{"formula": "Tl2O3", "sg": "Ia-3", "case": "on the r2SCAN structure", "xc": "HISS", "theoretical band-gap energy [eV]": 0.92, "lab value": "band gap = 1.4 eV (degenerate n-type)"}
{"formula": "full-Heusler Co2TiGa", "xc": "LAK", "spin contribution to the Co magnetic moment [Bohr magnetons]": 1.52}
{"formula": "scheelite-type BaMoO4", "sg": "I41/a", "xc": "r²SCAN+D3", "remark": "of the electrons alone, at long wavelengths", "refractive index": 1.85, "double refraction": 0.00576}
{"formula": "Zn4Si2O7(OH)2·H2O", "sg": "Imm2", "xc": "PBE0", "a-axis lattice constant [Å]": 8.465, "lattice parameter b [Å]": 10.740, "cell length c [Å]": 5.121, "lab value": "a = 8.37, b = 10.722, c = 5.118 Å (orthorhombic hemimorphite, single crystal, single-crystal X-ray diffraction, on the paper's own axes)"}
{"formula": "Ce2O3", "sg": "P-3m1", "xc": "BEEF-vdW", "remark": "in its own antiferromagnetic order", "net magnetization [Bohr magnetons per atom]": 0.00}
{"formula": "wurtz-kesterite Li2ZnSnSe4", "xc": "PBE0", "theoretical band-gap energy [eV]": 3.27, "lab value": "band gap = 2.0 eV (powder, diffuse reflectance)"}
{"formula": "RbPb2Br5", "sg": "I4/mcm", "xc": "HSE06, corrected for spin-orbit coupling", "theoretical band-gap energy [eV]": 3.31, "lab value": "optical gap = 3.42 eV (polarized optical absorption edge)"}
{"formula": "EuCd2P2", "sg": "P-3m1", "xc": "LAK", "atomic volume [Å³/atom]": 24.3}
{"formula": "rock-salt LaS", "xc": "rVV10", "remark": "the same as without the splitting, since it is a metal in rVV10", "highest zone-center phonon frequency with LO-TO splitting [cm⁻¹]": 251}
{"formula": "Cs2ZnGe3Se8", "sg": "P212121", "xc": "B3LYP", "remark": "it relaxed far from the starting structure", "theoretical minimum direct band gap [eV]": 2.73, "lab value": "band gap = 2.31 eV (orthorhombic)"}
{"formula": "PtSe2", "sg": "P-3m1", "xc": "HSE06+D3", "atomic volume [Å³/atom]": 19.1, "lab value": "volume = 20.18 Å³/atom (diffraction)"}
{"formula": "C49 ZrSi2", "xc": "optB86b-vdW", "compression modulus [GPa]": 129}
{"formula": "Rb2CO3", "sg": "P2_1/c", "xc": "GGA-PBE", "atomic volume [Å³/atom]": 19.4, "lab value": "volume = 17.98 Å³/atom (diffraction)"}
{"formula": "alpha-As2Te3", "sg": "C2/m", "xc": "vdW-DF2, Reuss's bound, as under hydrostatic pressure", "compression modulus [GPa]": 16, "lab value": "bulk modulus = 24 GPa (powder, high-pressure X-ray diffraction)"}
{"formula": "rock-salt BaO", "sg": "Fm-3m", "xc": "GGA-PBEsol", "formation energy [eV per atom]": -2.60, "lab value": "formation enthalpy = -553.5 kJ/mol, or -2.868 eV/atom"}
{"formula": "HfGeO4", "sg": "I4_1/a", "xc": "r²SCAN+D3", "compression modulus [GPa]": 242, "lab value": "bulk modulus = 242 GPa"}